First-principles data

1. Y5ScN6 (space group No. 12): HSE calculated VBM–CBM gap 1.05 eV
2. ordered GeSe0.75S0.25 (space group No. 2): DD-r2SCANH with spin-orbit coupling calculated VBM–CBM gap 1.47 eV; vs experiment: GeSe0.75S0.25 (alloy, Pnma): band gap 1.27 eV (nanostructure, diffuse reflectance)
3. Bi3AsTe6 (space group No. 8): HSE (remark: without spin-orbit coupling) calculated VBM–CBM gap 0.76 eV
4. Tl2ZnSnS4 (space group No. 121): DD-r2SCANH with spin-orbit coupling calculated VBM–CBM gap 1.52 eV
5. ZrSnSe4 (space group P-3m1): DD-RSH-CAM with spin-orbit coupling calculated VBM–CBM gap 0.93 eV
6. indium(III) chloride (InCl3) (space group No. 194): HSE calculated VBM–CBM gap 4.28 eV
7. SmAgZnP2 (space group No. 10): HSE (remark: 4f levels left out) calculated VBM–CBM gap 0.45 eV
8. AlSiS (space group No. 166): DD-r2SCANH calculated VBM–CBM gap 1.83 eV
9. Li4GaF7 (space group No. 216): r2SCAN+rVV10 calculated VBM–CBM gap 7.23 eV
10. Ba2SrMoO6 (space group No. 14): G0W0 with spin-orbit coupling calculated VBM–CBM gap 4.02 eV
11. ordered Sn0.25Ge0.75O2 (space group No. 71): HSE calculated VBM–CBM gap 3.28 eV
12. rhombohedral Ir3Te8: r2SCAN+rVV10 calculated VBM–CBM gap 0.00 eV
13. AlSiCN (space group No. 31): DD-r2SCANH calculated VBM–CBM gap 4.63 eV
14. SrFeTeO6 (space group No. 5): HSE calculated VBM–CBM gap 2.06 eV
15. SrCa2O3 (space group No. 164): G0W0 with spin-orbit coupling calculated VBM–CBM gap 6.00 eV
16. Sc3IrO7 (space group No. 20): HSE calculated VBM–CBM gap 1.61 eV